{"formula": "Ru4 Sn6 Y1", "sg": "I-42m", "xc": "DFT-r2SCAN", "calculated E_gap with SO coupling [eV]": 0.00}
{"formula": "Ge1 Na2 Te4 U1", "sg": "P2/m", "xc": "DFT-HSE06", "calculated bandgap energy [eV]": 1.18}
{"formula": "perovskite YRuO3", "experiment": "ordered moment 0.33 μB (for Ru, 1.7 K, neutron powder diffraction)", "xc": "DFT-r2SCAN", "largest on-site spin moment (sphere-integrated) [Bohr magnetons]": 0.58, "mean spin-splitting energy over the uppermost 1 eV of the occupied bands [eV]": 0.016, "mean spin-splitting energy over the first 1 eV of the unoccupied bands [eV]": 0.006, "energy of the lowest competing magnetic order relative to the lowest altermagnetic order [meV per magnetic atom]": 3.1}
{"formula": "Co3 Ti2 Zn1", "sg": "P4/mmm", "xc": "DFT-r2SCAN", "ρλ along the worst axis [×10⁻¹⁶ Ω m²]": 108}
{"formula": "C12H8CoN4O2", "sg": "P21/c", "xc": "r2SCAN+rVV10", "Co-site Vzz [×10²¹ V/m²]": 11.3, "asymmetry parameter of the electric field gradient at Co": 0.79, "magnitude of the Co quadrupole coupling constant [MHz]": 115, "highest Co NQR frequency [MHz]": 22.9, "O-site Vzz [×10²¹ V/m²]": 11.1, "asymmetry parameter of the electric field gradient at O": 0.97}
{"formula": "YMg11Pt", "sg": "C2/m", "xc": "DFT-r2SCAN", "ε1 at 633 nm": -15, "Im(ε) at 633 nm": 19}
{"formula": "B2 YbZn", "xc": "DFT-r2SCAN", "compression modulus [GPa]": 49}
{"formula": "C16H13ClO2", "sg": "P21", "xc": "r2SCAN+rVV10", "formation energy from the elements [eV atom⁻¹]": -0.11}
{"formula": "AuSn4Se2S", "sg": "P2/m", "xc": "r2SCAN+rVV10", "n(Au 5d) per atom summed over filled states": 9.6, "centre of gravity of the occupied Au 5d states with respect to the Fermi energy [eV]": -5.26, "n(Sn 5s) per atom summed over filled states": 1.8, "centre of gravity of the occupied Sn 5s states with respect to the Fermi energy [eV]": -6.63, "n(Sn 5p) per atom summed over filled states": 2.0, "n(Se 4p) per atom summed over filled states": 4.4}
{"formula": "Ca1 Cr1 F5", "sg": "C2/c", "xc": "r2SCAN+U", "dE_g/dP [meV/GPa]": 20.8, "calculated hydrostatic deformation potential of the gap (dE_g/dlnV) [eV]": -1.67, "calculated logarithmic volume derivative of the minimum direct bandgap [eV]": -1.67, "d(log moment)/d(log volume)": 0.05, "modulus of hydrostatic compression [GPa]": 80.5}
{"formula": "F8 Sb2 Zn1", "sg": "C2/m", "xc": "r2SCAN+rVV10", "formation energy from the elements [eV atom⁻¹]": -2.52}
{"formula": "Ca1 Co1 Ge2 Pt1", "sg": "I-4m2", "xc": "DFT-r2SCAN", "calculated E_gap with SO coupling [eV]": 0.00}